{"formula": "GeSiN2O", "sg": "Cm", "case": "+3% uniaxial deformation along [010]", "xc": "PBE+D2", "theoretical band gap [eV]": 3.2}
{"formula": "Ta2TiC3", "sg": "C2/m", "case": "under uniaxial strain of -4.5% in the [100] direction, other dimensions fixed", "xc": "PBEsol", "theoretical band gap [eV]": 0.0}
{"formula": "WTa3Se4Te4", "sg": "P3m1", "xc": "rVV10", "theoretical band gap [eV]": 0.0}
{"formula": "wurtzite gallium(III) phosphide", "case": "(10-10) biaxial strain, ε = +0.8%", "xc": "LDA", "theoretical band gap [eV]": 1.2, "experiment": "GaP (P63mc): band gap 2.19 eV (nanostructure, film, 10 K, photoluminescence excitation)"}
{"formula": "ordered Ta0.5Nb0.5N", "sg": "C2/m", "case": "applied [001]–[010] shear of +4.5%", "xc": "RPBE", "theoretical band gap [eV]": 0.0}
{"formula": "S", "sg": "P3121", "case": "+2.25% biaxial strain in the (0001) plane, other dimensions held", "xc": "HSE06@PBE", "theoretical band gap [eV]": 2.9, "experiment": "unstrained S (Fddd): band gap 2.5 eV"}
{"formula": "Ge3Si5", "sg": "Cm", "xc": "GW (G₀W₀@PBE)", "theoretical band gap [eV]": 1.0}
{"formula": "ferroelectric LN", "sg": "R3c", "case": "space group Cc before optimization", "xc": "LAK", "theoretical band gap [eV]": 4.1, "experiment": "optical gap 3.81 eV (powder, direct allowed Tauc fit, UV-Visible Tauc plot)"}